Simulation summary

1. AuCd-type NbPt: GGA-PBEsol volume per atom 15.9 Å³ per atom
2. pyrochlore-type scandium pyrosilicate, pressure: 2 GPa: HSE theoretical band-gap energy 5.73 eV
3. rhombohedral CaNiSi2 in R-3m, no. 166: MACE-MPA-0 (machine-learned potential) volume per atom 17.3 Å³ per atom
4. Bi5SbWO12 in P1: GGA-PBEsol directionally averaged hole effective mass (harmonic mean) 1.015 m₀, polycrystalline shear modulus in the Voigt-Reuss-Hill approximation 28.95 GPa, Hill Young's modulus E_H 77.38 GPa, highest Gamma-point phonon wavenumber of the calculated cell 800.8 cm⁻¹, mixing enthalpy with respect to R-3 Bi6WO12 and R-3 Sb6WO12 -2.553 meV/atom, ν (Hill average) 0.337
5. 8H-carborundum, pressure: 7.5 GPa: r²SCAN a 3.046 angstrom, c-axis lattice parameter 19.92 angstrom, ρ_calc 3.326 g cm⁻³, mean nearest-neighbour (NN) spacing 1.865 angstrom, minimum first-shell distance around Si 1.865 angstrom, longest Si–neighbour distance in the first coordination sphere 1.873 angstrom; vs observed: SiC (4-layer polytype, P63mc) at ambient pressure: density 3.21 g/cm³ (ceramic, sintered, mixed 4H/6H, powder with 0.6 wt% O); SiC (8H, P63mc) at ambient pressure: a = 3.079, c = 20.147 Å
6. monoclinic Rb2InLuS4 in P2/m, no. 10: SevenNet-l3i5 (machine-learned potential) heat of formation -1.35 eV/atom
7. Zn4S3Se in R3m: Stillinger-Weber (force field) volume per atom 20.6 Å³ per atom
8. LaYSnSe in R3m: HSE theoretical band-gap energy 0.00 eV
9. trigonal Pt2CdGa2 in P-3m1, no. 164: WC DOS within ~0.2 eV of E_F 0.355 states/eV per atom
10. trigonal Lu2HfN3 in P-3m1, no. 164, fixed Y2HfN3 cell: GGA-PBEsol minimum optical phonon frequency ω_min at the Γ point (imaginary modes negative) 87.04 cm⁻¹
11. α-bismuth triselenide, +2.4% strain along the [11-20] axis, no transverse cell relaxation: r²SCAN+D3(BJ) theoretical band-gap energy 0.60 eV; vs observed: unstrained Bi2Se3 (rhombohedral, R-3m): band gap 0.3 eV (single crystal)
12. orthorhombic Nb3Cu in Cmmm, no. 65: r²SCAN volume per atom 16.5 Å³ per atom
13. rhombohedral RbInS2 in R-3m, no. 166: AM05 volume per atom 25.4 Å³ per atom; vs observed: RbInS2 (C2/c): volume 29.33 Å³/atom (diffraction)
14. palmierite-type strontium orthovanadate, under biaxial strain of -3.6% in the (0001) plane, other dimensions fixed: r²SCAN mean nearest-neighbour (NN) spacing 1.868 angstrom, minimum first-shell distance around V 1.694 angstrom, longest V–neighbour distance in the first coordination sphere 1.695 angstrom
15. h-boron nitride, uniaxial [1-100] strain of +2.4%: GFN1-xTB (tight binding) volume per atom 9.5 Å³ per atom; vs observed: unstrained BN (P63/mmc): volume 9.04 Å³/atom (diffraction)
16. monoclinic YIn2GaN4 in Pm, no. 6: M11 theoretical minimum direct band gap 6.913 eV